Calculated properties

compound & space group & case & theory & result & expt. \\
\hline
CdSiSb₂ & I4̄2d & - & r2SCAN+rVV10 & magnetic moment 0.00 μB per atom & - \\
Hf₁₅PbGe₁₆ & Cm & - & DFT-r2SCAN & density 11.27 g/cm³; energy above competing phases 101 meV/atom; cohesive energy 5.56 eV/atom; states at Fermi level 0.31 per eV per atom & - \\
Na₂SnSe₃ & Cc & (111̄) surface plane & r2SCAN+rVV10 & surface energy 0.37 J/m² & - \\
FeGaO₃ & R3̄ & - & DFT-HSE06 & calculated least direct gap 3.48 eV; density 5.82 g/cm³; energy above competing phases 44 meV/atom & FeGaO3 (phase not stated): density = 5.53 g/cm³ (Ga(2-x)Fe(x)O3 with x about 1, orthorhombic); FeGaO3 (rhombohedral, R3c): band gap = 2.26 eV (film, nanostructure, UV-vis absorption) \\